{"formula": "ordered SnS0.25Te0.75", "sg": "Pm", "xc": "SevenNet-l3i5 (machine-learned potential)", "volume [Å³/atom]": 31.4}
{"formula": "Ba2CdO3", "sg": "C2/c", "xc": "MACE-MPA-0 (machine-learned potential)", "remark": "without LO-TO splitting", "highest zone-center phonon frequency [cm-1]": 488}
{"formula": "δ-NTa", "sg": "Fm-3m", "xc": "r2SCAN meta-GGA", "elastic constant C44 [GPa]": 42.12, "Poisson's ratio (Hill average)": 0.366, "longitudinal speed of sound in a polycrystal [km/s]": 5.687, "transverse speed of sound in a polycrystal [km/s]": 2.610, "elastic Debye temperature [K]": 397.6}
{"formula": "B1 AlP", "xc": "PET-MAD-S 1.6 (machine-learned potential)", "volume [Å³/atom]": 16.2}
{"formula": "O8Si2SnTi", "sg": "C2", "xc": "r2SCAN meta-GGA", "remark": "doubtful: the cells may differ in a second way, such as a distortion that only some of them made, so their differences needn't come from the stated change", "volume [Å³/atom]": 18.8}
{"formula": "Bi3SeTe2", "sg": "P3m1", "case": "+0.5% biaxial strain in the (0001) plane", "xc": "PBE+D3(BJ)", "volume [Å³/atom]": 32.2}
{"formula": "MgS6Zn5", "sg": "Cm", "xc": "DFT (PBE)", "formation energy [eV/atom]": -0.92}
{"formula": "AlAsO4", "sg": "I-4", "xc": "MACE-MPA-0 (machine-learned potential)", "remark": "without LO-TO splitting", "highest zone-center phonon frequency [cm-1]": 928}
{"formula": "BiPt", "sg": "P6_3/mmc", "case": "on the lattice of PtSb", "xc": "DFT (PBEsol)", "mean distance to the nearest neighbour [Å]": 2.749, "mean distance from the Bi site to its 6 nearest neighbours [Å]": 2.769}
{"formula": "CuS2Zn", "sg": "P-6m2", "xc": "r²SCAN+D3(BJ)", "density of states within about 0.4 eV of the Fermi level [states/eV per atom]": 0.303, "spin polarisation near the Fermi level [%]": 12.93, "largest spin moment on one atom [μB]": 0.353}
{"formula": "alpha-N4Si3", "sg": "P31c", "case": "+1% biaxial strain in the (0001) plane", "xc": "HSE06@PBE", "calculated band gap [eV]": 5.90, "measured": "unstrained N4Si3 (P31c): optical gap = 5.6 eV (powder, diffuse reflectance edge)"}
{"formula": "GeSiO4", "sg": "Cc", "xc": "HSE06 hybrid DFT", "calculated smallest direct gap [eV]": 6.110}